rock-salt rubidium bromide by vdW-DF2 -> elastic constant C33 36.1 GPa, elastic constant C44 3.8 GPa, elastic constant C66 3.8 GPa [lab value: C44 3.82 GPa]
europium (Im-3m, #229) by BLYP (remark: in its own antiferromagnetic order) -> net magnetic moment 0.00 μB per atom
olivine-type lithium magnesium phosphate by r2SCAN0 -> static dielectric constant 6.9 [lab value: static permittivity 6.4 (ceramic, microwave, sintered at 950 C for 2 h)]
MgTe2O5 (Pbcn, #60) by r2SCAN0 -> static dielectric constant 13.7 [lab value: static permittivity 10.5 (ceramic, at 5.3 GHz)]
tenorite (cupric oxide) by PBE+D3 -> volume 10.9 Å³ per atom [lab value: volume 10.13 Å³/atom (diffraction)]
orthorhombic lanthanum ferrite, using the r2SCAN+U-optimized structure by G₀W₀@r2SCAN+U -> calculated least direct gap 3.82 eV
potassium titanyl arsenate (Pna21, #33) by DFT (LDA) -> static dielectric constant 20.2 [lab value: static permittivity 18]
orthorhombic calcium stannate by optB88-vdW -> formation energy -2.51 eV per atom
MoI2 (Cmce) by revTPSS (remark: it relaxed far from the starting structure) -> formation energy -0.40 eV per atom [lab value: formation enthalpy -105 kJ/mol]
FeGe(OH)6 (P1) by r2SCANh -> spin moment of Fe 3.51 μB
Ce6Si4S17 (P-1, #2) by r2SCAN+rVV10 -> formation energy -1.72 eV per atom
monoclinic gallium oxide by DFT-HSE06 -> lattice constant a 12.278 Å, lattice constant b 3.042 Å, lattice constant c 5.809 Å, cell angle β 103.83 degrees [lab value: a = 4.982, c = 13.433 Å (298 K, on the paper's own axes)]
karrooite (magnesium dititanate) (Cmcm, #63) by revPBE -> bulk modulus 152 GPa [lab value: bulk modulus 158 GPa (karrooite, pseudobrookite type, disordered cations, isothermal, K' fixed at 4, high-pressure X-ray diffraction)]
Ce3Ga3Ge2O10S3 (P-62c, #190) by vdW-DF-cx -> spin moment of Ce 0.91 μB
scheelite-type barium molybdate (I41/a, #88) by r2SCAN+D4 -> highest phonon at Γ with LO-TO splitting 915 cm⁻¹
vacancy-ordered double perovskite cesium hexabromostannate (Fm-3m, #225), using the r2SCAN-rVV10 relaxed structure by evGW0 -> calculated least direct gap 3.87 eV